Simulation summary

1. Li2ZrF6 in P-31m: LDA (remark: the highest polar mode's) zone-centre transverse optical phonon frequency 507 cm^-1
2. lanthanum rhodium oxide in Pnma: r2SCAN0 formation energy -2.54 eV/atom
3. FeSi-type osmium monosilicide: r2SCAN+rVV10 cell volume per atom 13.4 Å³ per atom; vs observed: volume = 13.22 Å³/atom (diffraction)
4. Tm$_{2}$CdS$_{4}$ in Fd$\bar{3}$m, on the r2SCAN structure: CAM-B3LYP (remark: 4f levels left out) theoretical E$_{g}$ 4.86 eV; vs observed: optical gap = 2.4 eV (spinel, approximate, optical absorption)